DFT results

[DFT-HSE06] rock salt sodium bromide, under biaxial strain of +1.5% in the (111) plane, other dimensions fixed: calculated direct band gap = 5.069 eV [lab value: unstrained NaBr (Fm-3m): band gap = 7.1 eV]
[DFT-r2SCAN] CsLiSO4 (cesium lithium sulfate) (space group P6_3, no. 173): calculated direct band gap = 6.062 eV
[PBE+D3] SnSSe (space group P6_3mc, no. 186), (0001)-plane biaxial strain: -1.5%: calculated direct band gap = 0.944 eV
[PW91] NaTaO3 (sodium tantalate) (space group Cmcm, no. 63): calculated direct band gap = 4.016 eV [lab value: NaTaO3 (perovskite, Pnma): band gap = 4.0 eV (approximate)]
[HSE06@PBE] Ga6AlP2As5 (space group Cm, no. 8), under uniaxial strain of -0.5% in the [100] direction (remark: doubtful: the k-mesh, or the interpolation on it, may be too coarse): calculated direct band gap = 1.472 eV
[DFT-PBEsol] Zn2InAl3O8 (space group R-3m), at 4 GPa: calculated direct band gap = 3.010 eV
[HSE06@PBE] WMoS2Se2 (space group Pm, no. 6), under biaxial strain of -1.5% in the (001) plane, other dimensions fixed: calculated direct band gap = 1.520 eV [lab value: WMoS2Se2 (alloy, P63/mmc): optical gap = 1.74 eV (nanostructure, UV-Vis absorbance)]
[rev-vdW-DF2] SnGeSeTe (space group Pmn2_1, no. 31), under uniaxial strain of -0.75% in the [100] direction: calculated direct band gap = 0.497 eV
[HSE06@PBE] LuTaO4 (lutetium tantalate) (space group P-4m2, no. 115): calculated direct band gap = 4.874 eV
[LDA (VWN)] ordered Ga0.5Al0.5N (space group P3m1, no. 156): calculated direct band gap = 2.448 eV
[DFT (LDA)] Ba2LaTaO6 (space group R-3, no. 148): calculated direct band gap = 3.797 eV
[DFT-r2SCAN] Li4Ti2PbSiO10 (space group P-4m2, no. 115): calculated direct band gap = 2.490 eV
[PBE0@PBE] K2Si2O5 (potassium disilicate) (space group I4_1/a, no. 88): calculated direct band gap = 6.971 eV
[DFT-HSE06] Li2La2Ti3O10 (space group I4/mmm, no. 139): calculated direct band gap = 3.747 eV [lab value: band gap = 3.64 eV (powder)]
[DFT-HSE06] NaYbS2 (space group R-3m, no. 166) (remark: 4f levels left out): calculated direct band gap = 4.311 eV
[B3LYP] K5LiS3 (space group P-62m, no. 189): calculated direct band gap = 2.969 eV
[DFT-PBE] YScSi2O7 (space group C2): calculated direct band gap = 4.974 eV
[GW (G0W0 from PBEsol)] ordered Ge0.25Si0.75O2 (space group Pmmm, no. 47), under uniaxial strain of -1.5% in the [001] direction: calculated direct band gap = 6.842 eV
[HSE06@PBE] t-hafnium oxide, at p = 12 GPa: calculated direct band gap = 6.525 eV [lab value: HfO2 (phase not stated) at ambient pressure: smallest direct gap = 5.9 eV]
[WC] RbMgF3 (rubidium magnesium fluoride) (space group Pm-3m, no. 221), keeping the KMgF3 lattice: calculated direct band gap = 7.681 eV
[GW (G0W0 from PBE)] rutile titanium dioxide (space group P4_2/mnm, no. 136), (001)-plane biaxial strain: +1.5%: calculated direct band gap = 3.314 eV [lab value: unstrained TiO2 (rutile, P42/mnm): smallest direct gap = 3.2 eV]
[GW (G0W0 from PBEsol)] ordered GaSe0.25S0.75 (space group Pm, no. 6): calculated direct band gap = 2.802 eV
[DFT-r2SCAN] ordered HfSn0.75Ge0.25 (space group P-43m, no. 215): calculated direct band gap = 0.162 eV
[PBE0@PBE] PbSiC2 (space group R3m, no. 160), (0001)-plane biaxial strain: -1%: calculated direct band gap = 2.057 eV
[DFT-r2SCAN] SnGeSi2O8 (space group Pmmm, no. 47), [100], [001] shear strain component = +1.5%: calculated direct band gap = 2.492 eV
[DFT (LDA)] InAlB2N4 (space group P3m1, no. 156), keeping the GaAlB2N4 lattice: calculated direct band gap = 0.276 eV
[HSE06+D3(BJ)] Cd3Hg2S3Se2 (space group R3m, no. 160): calculated direct band gap = 0.623 eV
[HSE06@PBE] Tl4Ga4SSe7 (space group P3m1, no. 156): calculated direct band gap = 0.305 eV
[GLLB-SC] AgCu3O2 (space group Cmce, no. 64), under uniaxial strain of -2% in the [100] direction: calculated direct band gap = 0.943 eV
[DFT-PBE] cubic ScPb2TaO6 (space group Fm-3m, no. 225): calculated direct band gap = 2.580 eV
[GW (G0W0 from LDA)] HfSnS4 (space group P3m1, no. 156): calculated direct band gap = 2.659 eV
[mBJ] Mg2Pb (magnesium plumbide) (space group Fm-3m, no. 225), at p = 6 GPa: calculated direct band gap = 1.223 eV